DFT results

At the HSE06 level, La2FeIr4Ga3 in P-4m2 (remark: not the ground state) shows a mean atomic volume of 18.8 Å3/atom. At the HSE06+D3 level, C4H4O2 in P21 shows a mean atomic volume of 10.2 Å3/atom. When it is measured, the volume is 10.63 Å³/atom (190 K, diffraction).